Calculated properties

ZrS3 [P2_1/m], bromine on the sulfur site (site 3 of 3), under +2% of biaxial strain in the (001) plane, 1 in 24 / rVV10 (remark: doubtful) / total spin magnetic moment of the cell: 0.333 μ_B / largest local magnetic moment (spin contribution): 0.148 μ_B
Sb2Se2Te [R3m], bismuth on the tellurium site, under +2% of biaxial strain in the (0001) plane, 25% Bi / PBE+D3(BJ) / a-axis length: 4.189 Å / cell parameter along the c axis: 27.81 Å / average bond length at the dopant site (3 nearest neighbors): 3.026 Å / lattice volume change on a per-atom basis: -0.641 %
TiGa2O5 [C2/c], neutral vacancy on the gallium sublattice, 32-atom cell / DFT (PBE) / mean outward relaxation of the nearest neighbours around the defect: 0.225 Å / largest displacement of a host atom: 0.367 Å
PbGeO3 [C2/m], (001) surface, 13.4 Å film / HSE06@PBE / calculated minimum direct band gap: 2.307 eV
Mg2K2SbAs [Imma] / SevenNet-l3i5 (machine-learned potential) / polycrystalline shear wave velocity: 2.018 km s⁻¹ / Debye temperature (elastic): 214.3 K
trigonal Te [P3_121], (0001) surface, 4.0 Å film / LAK / work function: 4.1 eV [experiment: Te (P3121): work function = 5 eV (photoelectric)]
rock-salt YSb [Fm-3m], (001) surface, 12.2 Å film / DFT (PBE) (remark: doubtful: it includes the strain energy of another functional's geometry) / surface energy γ: 0.5 J/m²
α-Si3N4, oxygen on the nitrogen site (site 4 of 4), 1 in 16 / DFT (PBE) (remark: doubtful: it includes the strain energy of another functional's geometry) / substitution energy: 1.5 eV
S [Cmmm] / SevenNet-l3i5 (machine-learned potential) / V/N: 17 Å^3/atom [experiment: S (Fddd): volume = 25.32 Å³/atom (diffraction)]
CsNiCl3-type CdCsBr3 / HSE06@PBE / calculated largest gap near E_F: 4.059 eV / calculated occupied-unoccupied gap: 4.059 eV [experiment: optical gap = 4.1 eV (experimental value quoted from earlier work)]
alpha-cristobalite GeO2 [P41212], neutral Ge vacancy, 24-atom cell / DFT (PBEsol) / total spin magnetic moment of the cell: 4 μ_B
hexagonal LaCl3, (0001) surface, 6.5 Å film / DFT (PBE) (remark: doubtful: it includes the strain energy of another functional's geometry) / surface energy γ: 0.4 J/m²
AlGa2Sb3 [Imm2], (100) surface, 8.7 Å film / PBE+D3(BJ) / EA: 4.0 eV
C15 Co2Ta, platinum on the cobalt site, 1 in 16 / DFT (PBE) / substitution energy: -0.2 eV
tetragonal SiS2 / DFT (PBE) / elastic stiffness constant C44: 28.70 GPa / ν (Hill average): 0.196 / polycrystalline P-wave velocity: 4.747 km s⁻¹ / polycrystalline shear wave velocity: 2.920 km s⁻¹ / Debye temperature (elastic): 336.8 K
Cd3MgS2Se2 [Cm], (010) surface, 10.5 Å film / PET-OMat-S (machine-learned potential) / surface energy γ: 0.3 J/m²